DFT results

With a learned potential, on a structure that the potential relaxed and DFT didn't, we obtain for Ga₂Li₃BH₁₂ (P1) a MLIP-relaxed volume (no DFT relaxation) of 10.65 Å3/atom, a formation energy from a machine-learning potential on its own relaxed structure without DFT relaxation of -0.196 eV atom⁻¹ and a ML-potential decomposition energy (negative if stable, structure relaxed by the potential and not by DFT) of 39 meV/atom.
In experiments on Nb4Na2O11 (C2/c), the volume is 12.01 Å³/atom (diffraction). Calculations on Nb₄Na₂O₁₁ (R32) with a learned potential, on a structure that the potential relaxed and DFT didn't yield a MLIP-relaxed volume (no DFT relaxation) of 12.11 Å3/atom, a formation energy from a machine-learning potential on its own relaxed structure without DFT relaxation of -2.739 eV atom⁻¹ and a ML-potential decomposition energy (negative if stable, structure relaxed by the potential and not by DFT) of 52 meV/atom.
Calculations on WOF₃ (I4mm) with a learned potential, on a structure that the potential relaxed and DFT didn't yield a MLIP-relaxed volume (no DFT relaxation) of 12.61 Å3/atom, a formation energy from a machine-learning potential on its own relaxed structure without DFT relaxation of -2.324 eV atom⁻¹ and a ML-potential decomposition energy (negative if stable, structure relaxed by the potential and not by DFT) of 172 meV/atom.
With a learned potential, on a structure that the potential relaxed and DFT didn't, we obtain for CrPd₂O₆ (Pmn2₁) a MLIP-relaxed volume (no DFT relaxation) of 10.24 Å3/atom, a formation energy from a machine-learning potential on its own relaxed structure without DFT relaxation of -0.904 eV atom⁻¹ and a ML-potential decomposition energy (negative if stable, structure relaxed by the potential and not by DFT) of 38 meV/atom.